r²SCAN+rVV10 gives the (10-10) surface of barium vanadium cobalt oxide BaV2CoO8 in P-3 (film 13.4 angstroms in thickness) a magnetic moment of 0.1 μB/atom.

HSE06 predicts that ordered Mg0.25Cd0.25Zn0.5Te0.375Se0.625 in Pm has an enthalpy of formation of -0.8 eV atom⁻¹.

BEEF-vdW gives V_C (q = 0) (next to 3 Ta and 3 Ti) in titanium tantalum aluminum carbide TiTa5Al2C4 in P-3m1 (vs. pure elements, 48 atoms/cell) (remark: doubtful: it includes the strain energy of another functional's geometry) an energy of formation of 1.8 eV.

SOGGA predicts that V_Zn (q = 0) (site 2 of 4) in Zn7SSe6 in Imm2 (vs. pure elements, 28 atoms/cell) has an energy of formation of 3.3 eV.

r²SCAN predicts that Al_Ge in a sheet of GeSe (with 6.25% aluminum) (remark: doubtful) has an electron affinity of 3.5 eV.

GGA-PBEsol gives Cu substituting for Ru in B20 RuGe in P213 (1 in 16) a substitution energy E_sub of 0.6 eV.

TM predicts that Si_In (next to 4 P) in In4NP3 in Amm2 (substituted fraction x = 1/16) (remark: doubtful: it includes the strain energy of another functional's geometry) has a substitution energy E_sub of -1.1 eV.

r²SCAN predicts that scheelite-type CaMoO4 has a computed band gap of 3.8 eV. In the lab, CaMoO4 (I41/a) shows a band gap of 4.5 eV (tetragonal scheelite, single crystal, optical absorption).

GGA-PBEsol gives LaCePt8In2 in P-4m2 an atomic volume of 18 Å³/atom.

GGA-PBEsol gives the (100) surface of Na3CrO4 in I-42m (5.0 Å film) an electron affinity of 1.9 eV.

GGA-PBEsol gives Y3AuZn2Al2Ga in Amm2 a D(E) averaged from about 0.4 eV below to about 0.4 eV above EF of 0.490 states/eV per atom and an enthalpy of mixing ΔH_mix from the P-62m end members Y3AuZn2Al3 and Y3AuZn2Ga3 of -3.035 meV/atom.

GGA-PBEsol predicts that a neutral Ir-on-Ta antisite in TaMnIrRh in I-4m2 (32-atom cell) has an average outward displacement of the defect's nearest neighbors of -0.047 Å and a maximum change in position of a host atom of 0.114 Å.

HSE06 predicts that a 2D slab of ZrSe2I2 has an electron affinity of 4.2 eV.

GFN1-xTB (tight binding) predicts that Sb_Ge in ordered Si0.5Ge0.5 in Pnnm (substituted fraction x = 1/16) has a computed largest Eg near the Fermi energy of 0.245 eV and a computed energy gap between occupied and unoccupied states of 0.000 eV. Experimentally, Si0.5Ge0.5 (alloy, amorphous) has an optical gap of 1.43 eV (film, hydrogenated a-Si,Ge:H, about 50 at.% Ge, magnetron sputtered, Tauc plot).

optB88-vdW predicts that V_Zn (q = 0) (site 1 of 2) in ordered Cd0.25Zn0.75Se in Pmm2 (32-site supercell) (remark: doubtful: the moment doesn't fit the electron count, so bands are partly filled on this k-mesh) has a computed largest Eg near the Fermi energy of 0.954 eV and a computed energy gap between occupied and unoccupied states of 0.000 eV. As measured, Cd0.25Zn0.75Se (alloy, F-43m) has a band gap of 2.46 eV (film, 15 K, photoluminescence).

PET-OMAD-S+D3(BJ) (machine-learned potential) predicts that AgAuSnS2Te in Cc (remark: doubtful: the cell and its end members may not have kept one structure) has an enthalpy of mixing ΔH_mix from the Cmc21 end members Ag2SnS2Te and Au2SnS2Te of -8.738 meV/atom.

OFR2 predicts that the strontium cobalt oxide Sr2Co3O5 in Immm has a magnetic moment of 0.7 μB/atom.

GGA-PBEsol predicts that the (11-20) surface of Al2B2P3As in P3m1 (5.3 Å film) has an electron affinity of 4.9 eV.

r²SCAN-L gives TaW3Se6Te2 in Pmm2 a D(E) averaged from about 0.4 eV below to about 0.4 eV above EF of 0.247 states/eV per atom.

LDA gives Ge_Ga in Ga2Se2Te in I4_1md (substituted fraction x = 1/16) a computed largest Eg near the Fermi energy of 0.707 eV and a computed energy gap between occupied and unoccupied states of 0.000 eV.

r²SCANh predicts that Ba2InSbO6 in Fm-3m has a computed largest Eg near the Fermi energy of 2.406 eV and a computed energy gap between occupied and unoccupied states of 2.406 eV.

optB88-vdW predicts that the barium rhodium tin arsenide BaRh2SnAs in I4mm has a D(E) averaged from about 0.4 eV below to about 0.4 eV above EF of 0.498 states/eV per atom.

HSEsol gives Sb_Pd (q = 0) (site 1 of 3) in barium magnesium palladium antimonide Ba2MgPd4Sb3 in P-4m2 (40-site supercell) a D(E) averaged from about 0.4 eV below to about 0.4 eV above EF of 0.337 states/eV per atom.

r²SCAN+SOC gives Ta6V7 in R-3m (remark: doubtful: it includes the strain energy of another functional's geometry) an enthalpy of formation of -0.1 eV atom⁻¹.

HISS predicts that a 2D slab of vanadium tin sulfide VSnS4 in P2/c (layer count 2) (remark: doubtful: this k-mesh is coarse for a metal) has an ionization energy of 7.5 eV.

PET-OMAD-S+D3(BJ) (machine-learned potential) predicts that the niobium vanadium oxide NbVO5 in Pmn2_1 has an elastic-constant Debye temperature TD of 384.0 K.

GGA-PBEsol gives Fe substituting for Cu in L12 AuCu3 in Pm-3m (1 in 24) a D(E) averaged from about 0.4 eV below to about 0.4 eV above EF of 0.375 states/eV per atom, a DOS spin polarization near EF of -21.72 %, a net spin magnetisation per cell of 2.456 μB and a maximum local spin moment of 2.783 μB.

GGA-PBEsol gives intermetallic Mo4Ru5Rh3Co4 in Fmm2 an atomic volume of 13 Å³/atom.

AM05 gives the (100) surface of HfNbTi2O8 in Cmmm (9.9 Å film) a magnetic moment of 0.1 μB/atom.

PET-OMat-S (machine-learned potential) gives the (010) surface of niobium iron phosphide NbFeP in Pnma (film 7.1 angstroms in thickness) a γ_surf of 2.6 J/m2.

LDA gives Al_Ag (q = 0) (next to 4 Ag and 6 Al) in intermetallic YAg5Al7 in C2 (26-site supercell) a D(E) averaged from about 0.4 eV below to about 0.4 eV above EF of 0.280 states/eV per atom.

r²SCAN predicts that P_Se (site 2 of 2) in ordered BaS0.2Se0.8 in Immm (substituted fraction x = 1/20) has a net spin magnetisation per cell of 1 μB and a maximum local spin moment of 0.705 μB.